Simulation summary

Calculations on silicon with GGA-PBE yield a theoretical largest energy gap near the Fermi level of 0.613 eV and a theoretical ε(lowest unoccupied) − ε(highest occupied) of 0.613 eV. As measured, it has a band gap of 1.1 eV (diamond structure, 0 K).
With WC, we obtain for an Al dopant on a Ge site (AlGe) in orthorhombic Ge1 O8 Si3 (Immm) (1 in 4) a theoretical largest energy gap near the Fermi level of 3.925 eV and a theoretical ε(lowest unoccupied) − ε(highest occupied) of 0.000 eV.
Calculations on In substituting for Sn in ilmenite-type MgSnO3 (R-3) (1 in 8) with GGA-PBEsol yield a theoretical largest energy gap near the Fermi level of 2.621 eV and a theoretical ε(lowest unoccupied) − ε(highest occupied) of 0.000 eV. Experiment gives MgSnO3 (phase not stated) an optical gap of 3.38 eV (film, direct allowed, spray-deposited from 1:1 Mg:Sn solution, annealed at 500 C, Tauc plot).
Calculations on an As dopant on a Se site (AsSe) in orthorhombic Ga1 Li1 S1 Se1 (Pmn2_1) (25% As) with HSE (remark: doubtful: a missing or small moment may come from starting with too little spin, or none) yield a theoretical largest energy gap near the Fermi level of 0.588 eV, a theoretical ε(lowest unoccupied) − ε(highest occupied) of 0.000 eV, a net magnetic moment of the simulation cell (spin only) of 0.000 μB and a maximum atom-resolved spin moment of 0.000 μB.
With HSE06@PBE, we obtain for cubic Ga4 Mg1 O8 Zn1 (F-43m) a theoretical largest energy gap near the Fermi level of 4.294 eV and a theoretical ε(lowest unoccupied) − ε(highest occupied) of 4.294 eV. In experiments on Zn0.5Mg0.5Ga2O4 (alloy, spinel, Fd-3m), the optical gap is 4.75 eV (single crystal, 298 K, direct, from α² extrapolation, optical absorption).
Calculations on a neutral missing O atom (VO) (next to 1 Al and 2 Ga) in monoclinic Al2 Ga2 Ge1 O8 (C2/m) (39-atom cell) with DFT-LDA yield a theoretical largest energy gap near the Fermi level of 3.295 eV and a theoretical ε(lowest unoccupied) − ε(highest occupied) of 3.295 eV.
Calculations on a Ga dopant on a Pb site (GaPb) in cubic perovskite lead metagermanate (25% Ga) with r²SCAN yield a theoretical largest energy gap near the Fermi level of 0.403 eV and a theoretical ε(lowest unoccupied) − ε(highest occupied) of 0.000 eV. Experiment gives PbGeO3 (phase not stated) an optical gap of 3.94 eV (powder, nanostructure, flower-like microstructures of nanorods 100-300 nm wide, optical absorption edge).
With HSE, we obtain for neutral antisite In on the Ga sublattice (InGa) in trigonal As2 Ga1 In1 (P3m1) (36-atom cell) a theoretical largest energy gap near the Fermi level of 0.632 eV and a theoretical ε(lowest unoccupied) − ε(highest occupied) of 0.632 eV. As measured, undoped Ga0.5In0.5As (alloy, F-43m) has a band gap of 0.75 eV.
With HSE06@PBE, we obtain for orthorhombic Mg1 O3 Zn2 (Pmm2) a theoretical largest energy gap near the Fermi level of 3.149 eV and a theoretical ε(lowest unoccupied) − ε(highest occupied) of 3.149 eV. When Mg1 O3 Zn2 (alloy, P63mc) is measured, the band gap is 3.99 eV (film, optical transmission).
Calculations on neutral antisite Cl on the Br sublattice (ClBr) in tetragonal Br1 Cl1 K2 (P4/mmm) (32-atom cell) with GGA-PBEsol yield a theoretical largest energy gap near the Fermi level of 4.354 eV and a theoretical ε(lowest unoccupied) − ε(highest occupied) of 4.354 eV.
Calculations on O substituting for N (next to 2 Ge and 1 Si) in Ge3Si3N8 (P-6) (1 in 16) with GGA-PBEsol yield a theoretical largest energy gap near the Fermi level of 1.949 eV and a theoretical ε(lowest unoccupied) − ε(highest occupied) of 0.000 eV.
Calculations on a Sn dopant on an Al site (SnAl) in aluminum nitride (1 in 18) with HSEsol yield a theoretical largest energy gap near the Fermi level of 3.353 eV, a theoretical ε(lowest unoccupied) − ε(highest occupied) of 0.523 eV, a net magnetic moment of the simulation cell (spin only) of 0.981 μB and a maximum atom-resolved spin moment of 0.193 μB. As measured, undoped AlN (P63mc) has a band gap of 6.3 eV (direct).
With HSEsol, we obtain for monoclinic Al1 Ga1 In2 O6 (Cm) a theoretical largest energy gap near the Fermi level of 3.343 eV and a theoretical ε(lowest unoccupied) − ε(highest occupied) of 3.343 eV.
Calculations on trigonal C6 Si5 Sn1 (P3m1) with PBE+D3(BJ) yield a theoretical largest energy gap near the Fermi level of 0.757 eV and a theoretical ε(lowest unoccupied) − ε(highest occupied) of 0.757 eV.
Calculations on a neutral missing O atom (VO) in rhombohedral Mg1 O2 Zn1 (R-3m) (28-atom cell) with HSE06@PBE yield a theoretical largest energy gap near the Fermi level of 3.579 eV and a theoretical ε(lowest unoccupied) − ε(highest occupied) of 3.579 eV. Experiment gives Mg0.5Zn0.5O (alloy) a band gap of 4.5 eV (film).
Calculations on a Nb dopant on a Ti site (NbTi) in monoclinic zirconium titanate (C2/m) (1 in 6) with HSE03 yield a theoretical largest energy gap near the Fermi level of 4.059 eV, a theoretical ε(lowest unoccupied) − ε(highest occupied) of 0.306 eV, a net magnetic moment of the simulation cell (spin only) of 1 μB and a maximum atom-resolved spin moment of 0.427 μB. As measured, undoped ZrTiO4 (alloy, Pbcn) has a band gap of 3.65 eV (diffuse reflectance at room temperature).
Calculations on a neutral missing Se atom (VSe) (next to 3 Bi) in rhombohedral Bi1 Sb1 Se3 (R3m) (35-atom cell) with PBE0 yield a theoretical largest energy gap near the Fermi level of 1.312 eV and a theoretical ε(lowest unoccupied) − ε(highest occupied) of 1.312 eV.
With HSE, we obtain for rhombohedral Ga2 In1 O6 Sc1 (R3) a theoretical largest energy gap near the Fermi level of 4.528 eV and a theoretical ε(lowest unoccupied) − ε(highest occupied) of 4.528 eV.
Calculations on a neutral missing O atom (VO) (next to 6 Mg) in trigonal Mg2 O3 Zn1 (P-3m1) (24-atom cell) with PBE+D3 (remark: doubtful) yield a theoretical largest energy gap near the Fermi level of 1.123 eV.
Calculations on an O dopant on a N site (ON) (site 2 of 4) in orthorhombic N3 Sc2 Y1 (Pmmm) (1 in 12) with r2SCAN+rVV10 yield a theoretical largest energy gap near the Fermi level of 0.459 eV and a theoretical ε(lowest unoccupied) − ε(highest occupied) of 0.000 eV.
Calculations on a Zn dopant on a Mg site (ZnMg) in monoclinic Al3 Ga1 Mg2 O8 (C2/m) (1 in 4) with HSE06@PBE yield a theoretical largest energy gap near the Fermi level of 4.968 eV and a theoretical ε(lowest unoccupied) − ε(highest occupied) of 4.968 eV.
Calculations on BeZn3S4 (R3m) with HSE06@PBE yield a theoretical largest energy gap near the Fermi level of 3.801 eV and a theoretical ε(lowest unoccupied) − ε(highest occupied) of 3.801 eV.
Calculations on a Te dopant on a Se site (TeSe) (site 3 of 5) in trigonal Cd6 S1 Se5 (P3m1) (1 in 15) with HSE06@PBE yield a theoretical largest energy gap near the Fermi level of 1.387 eV and a theoretical ε(lowest unoccupied) − ε(highest occupied) of 1.387 eV.
Calculations on a neutral missing F atom (VF) (site 1 of 2) in tetragonal lithium hexafluoromanganate(IV) (P4_2/mnm) (36-atom cell) with GGA-PBEsol yield a theoretical largest energy gap near the Fermi level of 0.831 eV and a theoretical ε(lowest unoccupied) − ε(highest occupied) of 0.715 eV.